DFT results

We ran MACE-MPA-0 (machine-learned potential) on orthorhombic KAuO2 (space group Cmcm, No. 63) (-2% uniaxial strain along [001]) and found that its V/N is 20.9 A^3/atom. When unstrained KAuO2 (Pmmm) is measured, the volume is 15.75 Å³/atom (diffraction).

When SnGe3Se4 (space group Cmmm) is calculated with DFT-PBE, the V/N is 23.9 A^3/atom.